When a Cu interstitial (Cuᵢ) in Sn₃Mg₂Se₅S₃ in P2₁3, cubic is calculated with r2SCAN+rVV10 (remark: may include the filling of a band), the binding energy (BE) of one additional Cu atom is 0.14 eV. When Cd₃Na₁₄Sb₄O₂₀ in P1̄, triclinic is calculated with r2SCAN meta-GGA, the E_f is -1.71 eV atom⁻¹. When Co₆O₁₂H₅ in P2₁/m, monoclinic is calculated with r2SCAN meta-GGA, the E_f is -1.23 eV atom⁻¹. When double perovskite CaBa₂TeO₆ is calculated with HSE06 hybrid DFT, the calculated E_gap is 5.35 eV. When orthorhombic silver indium sulfide is calculated with HSE06 hybrid DFT, the volume per atom is 24.8 Å³/atom. When it is measured, the volume is 24.22 Å³/atom (diffraction). When Pt₃NiSi₄ in Pm, monoclinic is calculated with r2SCAN meta-GGA, the E_f is -0.64 eV atom⁻¹. When SnGa₂Ir₂ in P6₃/mmc, hexagonal is calculated with r2SCAN meta-GGA, the calculated E_gap is 0.00 eV. When NiYSi in I4₁md, tetragonal is calculated with DFT (PBEsol), the K_0 is 119 GPa. We ran HSE06 hybrid DFT on Al₂Gd₂CaLi₄N₆ in C2/m, monoclinic and found that its calculated E_gap is 3.17 eV. We ran r2SCAN meta-GGA on lithium chromate (Li₂CrO₄) in R3̄, rhombohedral and found that its magnetization M is 0.00 Bohr magnetons per atom. We ran HSEsol on TiZrSr₂N₄ in P4/nmm, tetragonal and found that its volume per atom is 15.3 Å³/atom. We ran r2SCAN+U on Ni₂CeO₄ in P4/nmm, tetragonal and found that its maximum magnetic moment on an individual atom is 1.65 μB, its magnetisation μ_0M is 0.00 T and its lowest energy among non-FM spin configurations, referenced to FM is -59 meV per magnetic atom. We ran r2SCANh on ZrGa₆ZnCu₁₆B₈S₃₂ in P4̄, tetragonal and found that its calculated E_gap is 1.57 eV. We ran HSE06 hybrid DFT on Al₃InBN₅ in P2₁, monoclinic and found that its volume per atom is 10.1 Å³/atom. When BaO in P63/mmc is calculated with HSE06 hybrid DFT, the calculated E_gap is 3.70 eV. Measurements on BaO (rocksalt, Fm-3m) find a band gap of 4.0 eV. When scrutinyite-type tin dioxide (NM calculation) is calculated with r2SCAN+rVV10, the volume per atom is 11.8 Å³/atom. Experimentally, SnO2 (P42/mnm) has a volume of 11.92 Å³/atom (diffraction). We ran r2SCAN meta-GGA on AlCoO₃ in Pna2₁, orthorhombic and found that its calculated direct band gap is 1.81 eV. When Zr₄C₃N in Pm3̄m, cubic is calculated with r2SCAN meta-GGA, the K_0 is 241 GPa. We ran r2SCAN meta-GGA on calcium oxide (CaO) in P4/mmm, tetragonal and found that its modulus of rigidity (G) is 66 GPa and its Young's modulus is 163 GPa. Experiment gives CaO (Fm-3m) a shear modulus of 81 GPa and a Young's modulus of 181 GPa (polycrystal, 273 K). We ran HSE06 hybrid DFT on SrNaRb₃Cl₆ in R3̄c, rhombohedral and found that its calculated direct band gap is 6.48 eV. We ran r2SCAN meta-GGA on NbGaBa₂O₆ in Fm3̄m, cubic and found that its E_f is -2.94 eV atom⁻¹. We ran r2SCAN+rVV10 on TiCuCsTe₃ in Cmcm, orthorhombic and found that its E_f is -0.82 eV atom⁻¹. When gallium oxide (Ga₂O₃) in P3̄m1, trigonal is calculated with G0W0 from r2SCAN, the calculated fundamental band gap from G₀W₀ is 2.61 eV. In the lab, Ga2O3 (β, C2/m) shows a band gap of 4.8 eV (298 K). When Au₂CuCs₂ in Cmce, orthorhombic is calculated with r2SCAN+rVV10, the crystallographic density D_x is 8.14 g/cc, the decomposition energy ΔE_d (compound minus competing phases) is 156 meV per atom, the cohesive energy (E_coh) is 2.76 eV atom⁻¹ and the DOS at E_F is 0.36 per eV per atom.